DFT results

We ran r²SCAN on tetragonal MnFe$_{3}$Ge$_{8}$ (space group P4/mmm) and found that its V/N is 15.6 Å³ per atom.
We ran r²SCAN+U on monoclinic manganese(III) metaphosphate (MnP$_{3}$O$_{9}$) (space group Cc) and found that its V/N is 12.2 Å³ per atom. Experiment gives MnP3O9 (Pccn) a volume of 12.66 Å³/atom (diffraction).
When defect chalcopyrite cadmium indium telluride is calculated with HSEsol, the V/N is 34.6 Å³ per atom. As measured, it has a volume of 34.10 Å³/atom (diffraction).
When tetragonal NaIn$_{8}$ (space group I4/mmm) is calculated with r²SCAN, the V/N is 26.0 Å³ per atom.